DFT results

Crystal & Space group & System & Functional & K0 [GPa] & experimental value \\
\hline
NaCl-type NaH & - & at 3 GPa & PBE & 34 & NaH (NaCl, Fm-3m) at ambient pressure: bulk modulus 19 GPa \\
TiTaCo6 & P-6m2, no. 187 & - & PBEsol & 256 & - \\
AgNiSn2 & P-3m1, no. 164 & - & MACE-MPA-0 (machine-learned potential) & 68 & - \\
cubic LuH2 & - & - & PBEsol & 98 & - \\
Cd2SSe & P3m1, no. 156 & - & PET-OMAD-S (machine-learned potential) & 55 & - \\
B2 LuAu & Pm-3m, no. 221 & - & PBEsol & 109 & - \\
auricupride (AuCu3) & - & - & PBEsol & 171 & bulk modulus 152 GPa \\
Ga2Se3 & R-3c, no. 167 & - & PBEsol & 74 & Ga2Se3 (Cc): bulk modulus 51 GPa (powder, high-pressure X-ray diffraction) \\
ZnO & F-43m & at 3 GPa & PBEsol & 160 & ZnO (zincite, P63mc) at ambient pressure: bulk modulus 141.1 GPa (adiabatic) \\
BaGeF6 & R-3m, no. 166 & - & PBEsol & 58 & - \\
Zr2TaNbN4 & P-6m2, no. 187 & - & PBEsol & 304 & - \\
B1 NaBr & - & - & PBE & 19 & bulk modulus 19.9 GPa (298 K) \\
CaPd2As2 & I4/mmm, no. 139 & - & PBEsol & 101 & - \\
ZrScNi4Si4 & Cmmm, no. 65 & - & PBEsol & 172 & - \\
ZnCdSeTe & Pmm2, no. 25 & - & PET-OMAD-S (machine-learned potential) & 49 & - \\
HgCdSeTe & Pmm2, no. 25 & - & PBEsol & 46 & - \\
TaNb3 & P4/mmm, no. 123 & - & PBEsol & 189 & - \\
Nb2HfC & P63/mmc, no. 194 & - & PET-MAD-S 1.6 (machine-learned potential) & 158 & - \\
MgCd2Te3 & I-4m2, no. 119 & - & PET-OMAD-S (machine-learned potential) & 38 & - \\
zinc-blende ZnS & F-43m & -0.8% biaxial strain in the (001) plane & PBEsol & 82 & unstrained ZnS (zincblende, F-43m): bulk modulus 75 GPa \\
rock-salt BaSe & Fm-3m & - & PBEsol & 40 & bulk modulus 39.6 GPa (298 K, isothermal) \\
TiNiGe half-Heusler & - & - & rSCAN & 162 & - \\
B1 KCl & - & - & PBE & 16 & bulk modulus 17.4 GPa (rocksalt, 293 K) \\
AlBNP & R3m, no. 160 & +3% shear strain between [1-100] and [0001] & PBE+D3(BJ) & 172 & - \\
rock-salt SrS & Fm-3m & +1% uniaxial strain along [001] & PBEsol & 52 & unstrained SrS (Fm-3m): bulk modulus 58 GPa (powder) \\
HfTi2N3 & I4/mmm, no. 139 & - & r²SCAN & 278 & - \\
TiSiC2 & P3m1 & - & PET-MAD-S 1.6 (machine-learned potential) & 189 & - \\
CaLa & P4/mmm, no. 123 & - & PBEsol & 24 & - \\
AuAgIn & F-43m & - & PBEsol & 89 & - \\
face-centered cubic Pd & - & - & rVV10 & 162 & bulk modulus 184 GPa (fcc) \\
Hf2NbC2N & P3m1, no. 156 & - & PET-OMAD-S (machine-learned potential) & 253 & - \\
SrCu2Ge2 & I4/mmm & - & PBEsol & 82 & - \\